DFT results

| Formula | Symmetry | System | Method | Calculated band gap [eV] | observed |
|---|---|---|---|---|---|
| TaSnSe4 | - | nanosheet, biaxially strained in plane by +2% | AM05 | 0.00 | - |
| Ga2SeS | P-6m2 | -0.8% [11-20] uniaxial strain | HSE06@PBE | 1.85 | - |
| 3R-InSe | - | - | PBE+D3(BJ) | 0.28 | band gap = 1.26 eV (γ, single crystal, 300 K, direct) |
| YGa2N3 | Cm | external pressure of 7.5 GPa | DFT-PBEsol | 1.33 | - |
| V5C2N3 | R-3m | external pressure of 8 GPa | vdW-DF-cx | 0.00 | - |
| TaNbN2 | Pmm2 | under biaxial strain of +2.4% in the (100) plane, other dimensions fixed | DFT-PBE | 0.00 | - |
| BaPbZr2O6 | P4/mmm | - | HSE06@PBE | 4.74 | - |
| Zn3P2 | Ia-3 | at 10 GPa | DFT-r2SCAN | 0.47 | Zn3P2 (P42/nmc) at ambient pressure: band gap = 1.5 eV (300 K, direct) |
| KLaMoO4 | P4/nmm | - | DFT-HSE06 | 0.00 | - |
| Li3Sb | Fm-3m | on the lattice of Li3Bi | GW (G0W0@PBE) | 1.26 | unstrained Li3Sb (β, Fm-3m): band gap = 1.25 eV |
| cubic double perovskite Ba2BiSbO6 | - | under biaxial strain of +2.4% in the (001) plane, other dimensions fixed | DFT-PBE | 1.49 | - |
| Al2B4N3P3 | Cm | -3% (001) biaxial strain | PBE+D3(BJ) | 0.00 | - |
| alpha-ScHO2 | - | - | rev-vdW-DF2 | 4.61 | - |
| Pb2SSe | P4/nmm | - | GW (G0W0@PBE) | 0.57 | PbS0.5Se0.5 (alloy, Fm-3m): band gap = 0.33 eV (300 K) |
| BN | - | nanosheet | HSE06@PBE | 5.65 | - |
| WSTe | P6_3mc | - | DFT-r2SCAN | 0.60 | - |
| Mg3Cd2Zn3S8 | Cmm2 | constrained to the Mg3Cd2Zn3Se8 lattice | DFT-PBEsol | 1.60 | - |
| cubic AlF3 | - | - | GW (G0W0@PBEsol) | 12.28 | AlF3 (R-3c): band gap = 11.0 eV (approximate value) |
| SnMoS3Se | P3m1 | - | DFT-HSE06 | 0.00 | - |
| AlB3N4 | Pmm2 | - | B3PW91 | 4.39 | - |
| ScTaO4 | P2_1/c | under biaxial strain of -3.6% in the (001) plane, other dimensions fixed | DFT-PBE | 3.92 | - |
| B2Te5 | I4/m | - | r2SCAN+D3(BJ) | 0.79 | - |
| antifluorite Li2Te | - | external pressure of 2 GPa | B3LYP | 4.29 | - |
| RhCu | Cmmm | external pressure of 12 GPa | DFT-PBEsol | 0.00 | - |
| CaMgGe | F-43m | - | HSE06@PBE | 1.14 | - |
| BaHgPbSe3 | P-6 | external pressure of 4 GPa | DFT-r2SCAN | 0.00 | - |
| α-Ga2O3 | R-3c | under biaxial strain of -1.5% in the (11-20) plane, other dimensions fixed | HSE06@PBE | 4.30 | unstrained Ga2O3 (α, corundum, R-3c): band gap = 5.1 eV |
| GeSiO4 | Cmmm | -1% (100) biaxial strain | GW (G0W0@PBE) | 5.88 | - |
| K2HgO2 | I4/mmm | -1% [110] uniaxial strain | DFT-PBE | 2.18 | - |
| MoAl12 | Im-3 | uniaxially strained by -3% along [111], zero transverse strain | DFT-PBEsol | 0.00 | - |
| SiO2 | P6_322 | under biaxial strain of +2.4% in the (0001) plane, other dimensions fixed | HSE06@PBE | 7.16 | unstrained SiO2 (phase not stated): band gap = 9.0 eV (300 K) |
| Mg2CdZnO4 | Pm | shear strain of +1.12% between the [001] and [010] directions | HSE06@PBE | 2.74 | - |